Formula, Symmetry, System, Functional, Remark, Calculated E_gap [eV], experiment
Ti₂Si₂O₇, No. 12, "ε_[010] = +1.5%, uniaxial", HSE06, "doubtful: the run may have ended in a false, metastable or unconverged electronic or spin state", 0.0, -
C₁₅H₁₅N₃O₂, No. 2, 1 GPa, HSE06+D3(BJ), -, 1.9, -
GeTiO3, Pm-3m, -, mBJ, -, 2.6, -
Sb3Ga2P2As3, Cm, -, HLE17, -, 0.0, -
Hf3TiP4, P-6m2, P-6m2 order with 50% unlike pairs, PBEsol, -, 0.0, -
Sc₄SbTe₄, No. 12, "ε_[001] = +2%, uniaxial", HISS, -, 0.0, -
Ni₃Ga, No. 139, -, r²SCAN+SOC, -, 0.0, "Ni3Ga (Cu3Au type, Pm-3m): band gap 0 eV (a metal, no gap)"
TiNbCo4Ag2, P-4m2, -, PBEsol+SOC, -, 0.0, -
LuVBiO, No. 51, -, WC, -, 0.0, -
Sr₃HfTiMnO₉, No. 156, -, HSE06, -, 3.5, -
Ba₂CoNiN₂, No. 47, -, HSE06, -, 0.0, -
Ni₃Ag₂IrCu₉, No. 8, -, HSE06, -, 0.0, -
Ag₇Cu, No. 65, -, LDA (VWN), -, 0.0, -
Pd₇PbP₂, No. 139, (001) plane strained biaxially by +1.2%, r2SCAN, -, 0.0, -
HgAsP, No. 5, "ε_[010] = -2.4%, uniaxial", PBEsol, -, 0.0, -
YbFCl, No. 129, 3 GPa, r2SCAN, doubtful: two programs disagree under PBEsol; 4f levels left out, 6.4, -
Pu₂Rh₂In, No. 127, shear strain of +4.5% between the [110] and [001] directions, HSE06, -, 0.0, -
CuPd5Cd2, I4/mmm, on the lattice of AgPd5Cd2, PBEsol, -, 0.0, -
Cs₂AgAuS₂, No. 187, "ordering with P-6m2 symmetry, 50% of pairs unlike", HSE06, -, 0.7, -
ordered Zr₁.₅Ti₀.₅CSn, No. 156, -, HSE06, -, 0.0, -
TlVF8, Amm2, +1% uniaxial strain along [001], WC, -, 1.6, -
Ti4Rh4AsP3, P-43m, -, DD-PBE0, -, 1.2, -
La₄CoBi₂, No. 65, -, BEEF-vdW, -, 0.0, -
delafossite PdCoO₂, -, shear strain of +3.6% between the [1-100] and [0001] directions, LDA, -, 0.0, "unstrained PdCoO2 (R-3m): band gap 0 eV (a metal, no gap)"